[GW (G0W0@PBE)] aluminum arsenide AlAs, [001] axis strained uniaxially by -0.5%: calculated minimum direct band gap = 2.954 eV [measured: unstrained AlAs (zinc blende, F-43m): smallest direct gap 2.9 eV (photoresponse of surface barrier contact)]
[PBEsol0] rubidium nitride RbN3 (P4/mmm), +1.5% biaxial strain parallel to (100): calculated minimum direct band gap = 5.616 eV
[GW (G0W0@PBEsol)] Li2CN2 (I4/mmm), +2% [001] uniaxial strain, lateral dimensions fixed: calculated minimum direct band gap = 5.954 eV
[DFT (PBEsol)] AlBNAs (R3m), under 6 GPa (remark: doubtful: the gap is so narrow that the bands may be crossed or inverted): calculated minimum direct band gap = 0.728 eV
[mBJ] cubic perovskite CsHgF3 (Pm-3m), at 2.5 GPa: calculated minimum direct band gap = 5.415 eV
[HSE06@PBE] CdCl2-type CdBr2 (R-3m): calculated minimum direct band gap = 3.992 eV [measured: band gap 4.47 eV]
[GW (G0W0@PBE)] wurtzite GeC, +2% biaxial strain parallel to (0001): calculated minimum direct band gap = 3.220 eV
[HSE06 hybrid DFT] ordered Mg0.5Zn0.5O (P4/mmm), +2.4% biaxial strain parallel to (110): calculated minimum direct band gap = 4.340 eV [measured: Mg0.5Zn0.5O (alloy, P63mc): band gap 4.5 eV (film)]
[LAK] indium aluminum arsenide InAl2As3 (P3m1): calculated minimum direct band gap = 1.543 eV
[HSE06@PBE] BAlPSb (P3m1): calculated minimum direct band gap = 1.852 eV
[DFT (PBEsol)] wurtzite CdSe (P63mc): calculated minimum direct band gap = 0.502 eV [measured: band gap 1.7 eV (bulk)]
[HSE06@PBE] gallium arsenide GaAs, under 1.5 GPa: calculated minimum direct band gap = 1.443 eV [measured: GaAs (cubic, F-43m) at ambient pressure: band gap 1.35 eV]